Simulation summary

CHfNTi [R3m, No. 160], +2.4% uniaxial strain along [0001] / MACE-MPA-0 (machine-learned potential) / atomic volume: 11.2 Å³ per atom
zinc-blende GaP [F-43m] / SCAN / atomic volume: 20.3 Å³ per atom; vs experimental value: volume 20.24 Å³/atom (diffraction)
Hf4ZrN5 [I4/mmm] / DFT-LDA / atomic volume: 11.2 Å³ per atom
BiCd2 [P6/mmm, No. 191] / GGA-PBEsol / atomic volume: 24.8 Å³ per atom
AlCa2O6Ta [P4/mmm, No. 123] / GGA-PBEsol / atomic volume: 11.6 Å³ per atom
O4TiW [Cmmm, No. 65], at 8 GPa / GGA-PBEsol / atomic volume: 10.4 Å³ per atom
Cd2SeTe [P-4m2, No. 115] / revPBE / atomic volume: 33.7 Å³ per atom
Ni3Sn4 [C2/m, No. 12], -0.8% biaxial strain in the (010) plane / GGA-PBEsol / atomic volume: 17.3 Å³ per atom; vs experimental value: unstrained Ni3Sn4 (C2/m): volume 17.86 Å³/atom (diffraction)
PbSeSnTe [P4/mmm, No. 123], +1.5% uniaxial strain along [001] / GGA-PBEsol / atomic volume: 30.3 Å³ per atom
FeIP [Pmn21, No. 31], -1% uniaxial strain along [010] / PBEsol+U / atomic volume: 17.4 Å³ per atom
Mo4S5Se3 [P3m1], -2.4% biaxial strain in the (0001) plane / GFN1-xTB (tight binding) (remark: doubtful: it relaxed to a cell whose proportions differ from the given one's by over 8%) / atomic volume: 18.0 Å³ per atom
Hf2ZrSe3Te3 [Cm], -2% uniaxial strain along [010] / PBE+D3(BJ) / atomic volume: 26.4 Å³ per atom
rock-salt cadmium selenide / optB88-vdW / atomic volume: 24.0 Å³ per atom; vs experimental value: CdSe (P63mc): volume 28.05 Å³/atom (diffraction)
Si6TaWZr [P2, No. 3] / GGA-PBEsol / atomic volume: 14.5 Å³ per atom
SnWSe4 [P2/m], at 2 GPa / rev-vdW-DF2 / atomic volume: 22.8 Å³ per atom
MoSe8W3 [P-6m2, No. 187], at 4 GPa / MACE-MPA-0+D3(BJ) (machine-learned potential) / atomic volume: 19.4 Å³ per atom
ZrNbO4 [P21/m] / GGA-PBE / atomic volume: 11.3 Å³ per atom
Al2NbSe8Ta [C2/m, No. 12] / SevenNet-0 (machine-learned potential) / atomic volume: 22.2 Å³ per atom
HfTi6C7 [R-3m] / LAK / atomic volume: 10.7 Å³ per atom
AsBi2In2Lu [P-6m2, No. 187], at 1.5 GPa / SCAN / atomic volume: 34.3 Å³ per atom
In2SbAs [P-4m2], P-4m2 order with 33% unlike pairs / r²SCAN / atomic volume: 31.8 Å³ per atom
Ge3N8Zr3 [Imm2, No. 44] / MACE-MPA-0+D3(BJ) (machine-learned potential) / atomic volume: 12.1 Å³ per atom
CoMo2 [Fm-3m, No. 225], at 4.5 GPa / EAM (force field) / atomic volume: 16.7 Å³ per atom
N2NbTa [P-6, No. 174], -1% biaxial strain in the (0001) plane / MACE-MPA-0 (machine-learned potential) / atomic volume: 11.2 Å³ per atom